Simulation summary

compound, space group, case, method, remark, result, measured
CdSiP2, I-42d, +2.4% uniaxial strain along [110], GGA-PBEsol, doubtful, mean electronic relative permittivity 11.13; long-wavelength refractive index (mean over directions) 3.337, "unstrained CdSiP2 (I-42d): refractive index = 3.11 (at 1064 nm, along c, quoted index for the pump beam)"
Si2GeO6, Cm, -, r2SCAN meta-GGA, -, mean electronic relative permittivity 3.366; long-wavelength refractive index (mean over directions) 1.835, -
AgBC4N4, P-43m, -, GGA-PBEsol, -, mean electronic relative permittivity 2.632; long-wavelength refractive index (mean over directions) 1.622; birefringence (extraordinary less ordinary index) 0.000, -
ordered In0.5Ga0.5P, Cmmm, -, r2SCAN meta-GGA, -, mean electronic relative permittivity 8.979; long-wavelength refractive index (mean over directions) 2.996, -
BTeF, P3m1, -, SOGGA, -, mean electronic relative permittivity 6.292; long-wavelength refractive index (mean over directions) 2.508; birefringence (extraordinary less ordinary index) -1.126, -
Cs2LiInCl6, Fm-3m, at 1 GPa, AM05, -, mean electronic relative permittivity 3.175; long-wavelength refractive index (mean over directions) 1.782; birefringence (extraordinary less ordinary index) 0.000, -
K2NiF4-type Rb2CdCl4, -, -, LDA+U, -, mean electronic relative permittivity 2.897; long-wavelength refractive index (mean over directions) 1.702; birefringence (extraordinary less ordinary index) -0.035, -
Mg2Ge2P3N, C2, -, GGA-PBEsol, doubtful, mean electronic relative permittivity 9.722; long-wavelength refractive index (mean over directions) 3.118, -